First-principles data

vdW-DF3-opt2 run on Na2Ta4O11 in R-3c finished: volume = 12.1 Å³ per atom; vs experiment: volume 11.92 Å³/atom (293 K, diffraction)
LDA run on ScCo2 in Fd-3m finished: magnetic moment = 0.00 μB per atom
PBE0 run on famatinite-type Cu3SbSe4 finished: lattice constant a = 5.685 Å, lattice constant c = 11.335 Å; vs experiment: a = 5.654 Å
optB86b-vdW run on C16 Zr2Ni in I4/mcm finished: magnetic moment = 0.00 μB per atom
PBE run on NiGd in Cmcm finished: formation energy = -0.41 eV per atom; vs experiment: formation enthalpy -60.6 kJ/mol (powder, direct synthesis calorimetry)
r²SCAN+rVV10 with independent particles and G0W0's gap, at long wavelengths run on InBr in Cmcm, on the r2SCAN+rVV10 structure finished: refractive index = 2.58, birefringence = 0.265
revPBE run on L21 GaTiNi2 finished: formation energy = -0.52 eV per atom; vs experiment: formation enthalpy -170 kJ/mol (give or take 0.023, by high-temperature direct reaction calorimetry)
r²SCAN+D3 run on dolomite calcium magnesium dicarbonate in R-3 (remark: of the electrons alone, at long wavelengths) finished: refractive index = 1.63, birefringence = 0.172; vs experiment: refractive index 1.622 (dolomite, single crystal, at 589 nm, mean of principal indices), size of the birefringence 0.18 (dolomite, single crystal)
r²SCAN+rVV10 run on chromium gallium carbide in P6_3/mmc finished: volume = 11.7 Å³ per atom
revPBE run on rock-salt TmAs in Fm-3m finished: lattice constant a = 5.779 Å; vs experiment: a = 5.711 Å (diffraction)
r²SCAN+rVV10 run on C15 HfZn2 in Fd-3m finished: longitudinal speed of sound = 4.65 km/s, transverse speed of sound = 2.72 km/s, Debye temperature = 357 K; vs experiment: Debye temperature 289 K (cubic Laves, MgCu2 type, calorimetric, low-temperature heat capacity)
HSE06, corrected for spin-orbit coupling run on AgTlTe2 in I-4m2 finished: formation energy = -0.01 eV per atom; vs experiment: formation enthalpy -62.1 kJ/mol (298 K, EMF)
SCAN run on AlB2-type zirconium boride finished: lattice constant a = 3.162 Å, lattice constant c = 3.553 Å; vs experiment: a = 3.171, c = 3.535 Å (C32, B-rich)
vdW-DF3-opt2 run on Fe2P-type Pt2Ge in P-62m finished: formation energy = -0.33 eV per atom
AM05 run on dicalcium ferrite in Pnma finished: bulk modulus = 125 GPa
B3LYP run on strontium metatantalate in Pnma finished: volume = 13.5 Å³ per atom; vs experiment: volume 13.12 Å³/atom (diffraction)